Calculated properties

Crystal; Space group; System; Theory; Bulk modulus [GPa]; expt.
Al2ScGd; P4/mmm; -; r2SCAN; 70; -
PdMgCa; P-62m; -; PBE; 51; -
zircon dysprosium orthovanadate; -; -; PBE; 129; bulk modulus = 118 GPa (powder, high-pressure X-ray diffraction in boron nitride)
LaGa2Si2; R-3m; -; r2SCAN; 69; -
U4Li3KO12; Im-3; -; r2SCAN+U; 108; -
YbEuPCl; R3m; -; r2SCAN; 38; -
SnAlPtEu; Cmc21; -; r2SCAN; 67; -
Zn4NaAs3; R-3m; -; r2SCAN; 50; -
LiTcGe4; I4/mcm; no spin; r2SCAN; 69; -
FeSiN2; Cc; -; r2SCAN; 205; -
ScNbAl6; P4/mmm; -; r2SCAN; 110; -
MgMnH2F6; P21/c; -; r2SCAN+U; 17; -